1. PbCuHF6 [P-1]: HSE06 calculated least direct gap 2.39 eV, calculated band gap with spin-orbit coupling 2.36 eV, calculated least direct gap with spin-orbit coupling 2.36 eV
2. PaTlSiO5 [C2/c]: HSE06 calculated least direct gap 4.01 eV, calculated band gap with spin-orbit coupling 3.88 eV, calculated least direct gap with spin-orbit coupling 3.88 eV
3. HfBa2S4 [I4/mmm]: HSE06 calculated least direct gap 1.78 eV, calculated band gap with spin-orbit coupling 1.62 eV, calculated least direct gap with spin-orbit coupling 1.70 eV
4. ZnS2O6Cl2 [P-3]: HSE06 calculated least direct gap 6.29 eV, calculated band gap with spin-orbit coupling 6.14 eV
5. NpGaCs2Cl6 [Fm-3m]: HSE06 calculated least direct gap 3.50 eV
6. CrBeRbS3 [Cmcm]: HSE06 calculated least direct gap 2.41 eV
7. YSbBr6 [C2]: HSE06 calculated least direct gap 3.84 eV, calculated band gap with spin-orbit coupling 3.49 eV, calculated least direct gap with spin-orbit coupling 3.56 eV
8. Ba2OI2 [Ibam]: HSE06 calculated least direct gap 4.27 eV, calculated band gap with spin-orbit coupling 3.82 eV, calculated least direct gap with spin-orbit coupling 4.10 eV
9. WLaN3 [R3c]: GW (G0W0@r2SCAN) calculated least direct gap 2.13 eV, quasiparticle weight at valence top 0.75, quasiparticle weight at conduction bottom 0.78, calculated band gap with spin-orbit coupling 1.80 eV, calculated least direct gap with spin-orbit coupling 2.04 eV [lab value: smallest direct gap = 2.2 eV (powder), band gap = 1.2 eV (powder)]
10. C13H13AgN4O4S [P-1]: HSE06 calculated least direct gap 3.89 eV, calculated band gap with spin-orbit coupling 3.85 eV
11. Cd2MgS3 [Cmc21]: HSE06 calculated least direct gap 2.94 eV, calculated band gap with spin-orbit coupling 2.92 eV
12. NdSmGeI2 [P3m1]: HSE06 (remark: 4f levels left out) calculated least direct gap 0.72 eV